Computed values

formula	space group	system	functional	remark	cell volume per atom [Å³/atom]	measured
Zn4Lu3Si2	P-62m, #189	-	HSE06	-	18.2	-
HfRh4Zn2Si	P4/mmm	-	HSEsol+SOC	-	13.6	-
SiC2N4	Pn-3m, #224	+3.6% equibiaxial strain in (111)	r2SCAN	-	20.1	-
sanmartinite (zinc tungstate)	-	-	SevenNet-0 (machine-learned potential)	-	11.6	volume 11.03 Å³/atom (diffraction)
MoTaV4Zr2Ge4	I4mm, #107	-	PET-OMAD-S (machine-learned potential)	-	15.4	-
PbHgS	P3m1, #156	-	r2SCAN+rVV10	-	27.9	-
Al5CoFe4	P4/mmm, #123	-	BEEF-vdW	-	11.8	-
In5AsAlP7	R3m, #160	-2% equibiaxial strain in (0001)	PET-OMat-S (machine-learned potential)	-	24.4	-
K2SI3Br3	Fmm2, #42	+0.8% equibiaxial strain in (001)	PET-OMat-S (machine-learned potential)	-	37.0	-
BiAgS	P1, #1	-	optB88-vdW	-	27.1	-
GaAuS2	I-42d, #122	-	HSE06	doubtful: two programs disagree under PBEsol	21.2	-
TiRuBr6	P-31m	-	r2SCAN+rVV10	-	27.1	-